Task: estimate the PBEsol result for Mg3Sb2 (space group P-3m1) (on the lattice of Mg3Bi2).
Answer: bulk elastic modulus 33 GPa
In the lab, unstrained Mg3Sb2 (trigonal CaAl2Si2-type, P-3m1) shows a bulk modulus of 38 GPa (300 K, equation of state fit to powder XRD).

Task: estimate the PET-MAD-S 1.6+D3(BJ) (machine-learned potential) result for Sb4S2TeSeI4 (space group Pm) (+3.6% shear strain between [010] and [100]).
Answer: strain energy Es 0.843 meV per atom and σ_shear 0.239 GPa

Q: What does GW (G0W0 from PBE) give for GeZrO₄ (space group P4̄m2, tetragonal)?
A: The calculated bandgap is 2.1 eV.

Q: What does PBE give for Li₂BiNbO₆ (space group Amm2, orthorhombic) (uniaxially strained by +3% along [010])?
A: The V/N is 16 Å³/atom.